DFT results

Ge2Sb2STe4 (Cm) by DFT-PBEsol => volume per atom 28.8 A^3/atom
LaLuSi2O7 (C2) by DFT-PBEsol => volume per atom 13.4 A^3/atom
InGa5N6 (Cm), +2% biaxial strain in the (001) plane by PET-OMat-S (machine-learned potential) => volume per atom 12.8 A^3/atom
La2ZnTi3O10 (I-4m2), -0.8% biaxial strain in the (110) plane by PET-OMAD-S (machine-learned potential) => volume per atom 12.1 A^3/atom
PbGe9 (R3m) by GFN1-xTB (tight binding) => volume per atom 25.9 A^3/atom
Ba4Ti2PtO10 (Cmce), +1% uniaxial strain along [010] by PET-MAD-S 1.6 (machine-learned potential) => volume per atom 15.0 A^3/atom; vs measured: unstrained Ba4Ti2PtO10 (Cmce): volume 14.81 Å³/atom (diffraction)
FeCoNi2Si8 (P4mm) by DFT-PBE => volume per atom 13.0 A^3/atom
Fe5Pt3 (Im-3m) by MACE-MPA-0 (machine-learned potential) => volume per atom 13.8 A^3/atom
ordered Sr0.5Ca0.5Cd2Bi2 (P2/m), -1.5% biaxial strain in the (001) plane by PET-MAD-S 1.6 (machine-learned potential) => volume per atom 31.3 A^3/atom
Ta2NbCN2 (Imm2) by DFT-PBE => volume per atom 11.8 A^3/atom
CdZn2O3 (Cm), -1% uniaxial strain along [010] by PET-OMat-S (machine-learned potential) => volume per atom 13.8 A^3/atom
Tl2MnCoBr6 (P-3m1) by PET-OMat-S (machine-learned potential) => volume per atom 30.7 A^3/atom
1T-PdTe2 by DFT (LDA) => volume per atom 23.8 A^3/atom; vs measured: volume 23.90 Å³/atom (113 K, diffraction)
B2 TaRu (Pm-3m) by MACE-MPA-0 (machine-learned potential) => volume per atom 15.9 A^3/atom; vs measured: volume 16.19 Å³/atom (diffraction)
CuTlSe2 (I-42d), -0.75% biaxial strain in the (001) plane by MACE-MPA-0 (machine-learned potential) => volume per atom 26.5 A^3/atom; vs measured: unstrained CuTlSe2 (I-42d): volume 24.81 Å³/atom (diffraction)
MgAl (R-3m) by DFT-r2SCAN => volume per atom 19.1 A^3/atom
Ta3NiC4 (Immm) by DFT-PBE => volume per atom 10.3 A^3/atom
Zn2Sc2O5 (P63/mmc), -1.5% biaxial strain in the (11-20) plane by rigid-ion Morse (force field) => volume per atom 12.2 A^3/atom
Ir2Ni6TiSi3 (Pm) by PET-OMat-S (machine-learned potential) => volume per atom 12.1 A^3/atom
Zr3SnO8 (Pm-3m) by DFT-r2SCAN => volume per atom 11.0 A^3/atom
TaNbCN (R3m) by DFT-PBEsol => volume per atom 10.8 A^3/atom
NbRuC (P-62m) by DFT-PBE => volume per atom 11.8 A^3/atom
K2ZrMoO6 (P4/mmm) by DFT-PBEsol => volume per atom 13.2 A^3/atom
AlB5N5P (P3m1), at 4 GPa by PET-OMAD-S+D3(BJ) (machine-learned potential) => volume per atom 8.5 A^3/atom
Ti2NBr (Pmm2), +1.5% biaxial strain in the (001) plane by DFT-PBE => volume per atom 14.6 A^3/atom
Co2Ni3Si10 (R-3m), +0.8% biaxial strain in the (0001) plane by DFT-PBEsol => volume per atom 12.9 A^3/atom
Cd3SSe2 (P-3m1) by DFT-r2SCAN => volume per atom 22.1 A^3/atom
CaAgGaSb2 (P3m1), +1% biaxial strain in the (10-10) plane by DFT-PBEsol => volume per atom 26.4 A^3/atom
ordered In0.5Ga0.5S0.75Se0.25 (P3m1), +1.5% biaxial strain in the (0001) plane by PET-MAD-S 1.6+D3(BJ) (machine-learned potential) => volume per atom 25.1 A^3/atom
SnO2 (P6_222) by DFT-PBEsol => volume per atom 22.6 A^3/atom; vs measured: SnO2 (P42/mnm): volume 11.92 Å³/atom (diffraction)
face-centered cubic Ag by DFT-r2SCAN => volume per atom 17.3 A^3/atom; vs measured: volume 16.87 Å³/atom (diffraction)
LiGaMo2O8 (P-1), -2.4% biaxial strain in the (010) plane by PET-MAD-S 1.6 (machine-learned potential) => volume per atom 12.6 A^3/atom; vs measured: unstrained LiGaMo2O8 (P-1): volume 12.93 Å³/atom (293 K, diffraction)